Simulation summary

We ran r2SCAN on tetragonal copper indium telluride in I4̄2d and found that its calculated lowest direct bandgap is 0.43 eV. When it is measured, the band gap is 1.06 eV. We ran HSE06 on monoclinic HfLi₂Se₃ in C2/m and found that its calculated lowest direct bandgap is 2.05 eV and its calculated E_g (with SOC) is 1.79 eV. We ran HSE06 on tetragonal SnHgK₂Te₄ in I4̄2m and found that its calculated lowest direct bandgap is 1.46 eV and its calculated E_g (with SOC) is 1.03 eV. We ran HSE06+D3 on rhombohedral perovskite AlBiO₃ and found that its calculated lowest direct bandgap is 4.10 eV, its calculated E_g (with SOC) is 3.67 eV, its density ρ is 8.82 g/cc and its decomposition energy (negative if stable) is 16 meV/atom. As measured, it has a density of 8.201 g/cm³ (perovskite, from unit-cell volume). We ran HSE06 on beta-lithium gallium oxide and found that its calculated lowest direct bandgap is 5.12 eV and its calculated E_g (with SOC) is 5.12 eV. Experimentally, LiGaO2 (Pna21) has a band gap of 5.2 eV. We ran HSE06 on ilmenite AgSbO3 in R-3 and found that its calculated lowest direct bandgap is 1.83 eV. In experiments on AgSbO3 (Fd-3m), the optical gap is 2.3 eV (at room temperature, by spectroscopic ellipsometry, on a polished pressed pellet). We ran HSE06 on SrPbBr2F2 in P4mm and found that its calculated lowest direct bandgap is 4.37 eV, its calculated E_g (with SOC) is 3.80 eV, its density ρ is 6.04 g/cc and its decomposition energy (negative if stable) is 64 meV/atom. When cubic ordered AlSb₀.₂₅As₀.₇₅ in P4̄3m is calculated with HSEsol, the calculated lowest direct bandgap is 1.30 eV, the calculated E_g (with SOC) is 1.15 eV, the density ρ is 3.93 g/cc and the decomposition energy (negative if stable) is 29 meV/atom. When orthorhombic MgAg₂SiSe₄ in Pmn2₁ is calculated with HSE06, the calculated lowest direct bandgap is 1.96 eV and the calculated E_g (with SOC) is 1.96 eV. When trigonal Er₂SiBr₂ in P3̄m1 is calculated with HSE06 (remark: 4f levels left out), the calculated lowest direct bandgap is 0.77 eV. We ran HSE06 on orthorhombic Gd₂SrO₄ in Pnma and found that its calculated lowest direct bandgap is 5.04 eV. We ran HSE06 on monoclinic Zn₂CdTe₃ in Cc and found that its calculated lowest direct bandgap is 1.94 eV and its calculated E_g (with SOC) is 1.63 eV. When tetragonal Al₂CTe in I4̄2d is calculated with HSE06, the calculated lowest direct bandgap is 1.40 eV and the calculated E_g (with SOC) is 1.26 eV. We ran r2SCAN on orthorhombic barium orthoplumbate in Pbam and found that its calculated lowest direct bandgap is 2.04 eV. When trigonal strontium magnesium tantalate in P3̄m1 is calculated with HSE06, the calculated lowest direct bandgap is 5.15 eV, the density ρ is 6.84 g/cc and the decomposition energy (negative if stable) is 11 meV/atom. When rhombohedral yttrium(III) sulfate in R3̄c is calculated with r2SCAN, the calculated lowest direct bandgap is 6.64 eV. We ran HSE06 on tetragonal barium tantalum oxynitride in P4/mmm and found that its calculated lowest direct bandgap is 1.54 eV and its calculated E_g (with SOC) is 1.43 eV. As measured, BaTaO2N (cubic perovskite, Pm-3m) has a band gap of 1.8 eV (powder, diffuse reflectance). When Ba2RuO3 in Immm is calculated with HSE06, the calculated lowest direct bandgap is 1.64 eV. When Li3GdAs2 in P-3m1 is calculated with r2SCAN, the calculated lowest direct bandgap is 0.96 eV and the calculated E_g (with SOC) is 0.49 eV. We ran HSE06 on monoclinic Hg₂OF₂ in C2/m and found that its calculated lowest direct bandgap is 2.68 eV, its calculated E_g (with SOC) is 1.90 eV, its density ρ is 9.19 g/cc and its decomposition energy (negative if stable) is 2 meV/atom. We ran HSE06 on M'-thulium tantalate (remark: 4f levels left out) and found that its calculated lowest direct bandgap is 6.12 eV. We ran HSE06 on RbNbSBr4 in C2 and found that its calculated lowest direct bandgap is 2.83 eV and its calculated E_g (with SOC) is 2.67 eV. When orthorhombic bismuth oxysulfide in Pnnm is calculated with HSE06, the calculated lowest direct bandgap is 2.10 eV, the calculated E_g (with SOC) is 1.28 eV and the density ρ is 8.95 g/cc. We ran HSE06 on monoclinic Zn₂K₄Cs₂O₅ in C2/m and found that its calculated lowest direct bandgap is 3.17 eV and its calculated E_g (with SOC) is 3.14 eV.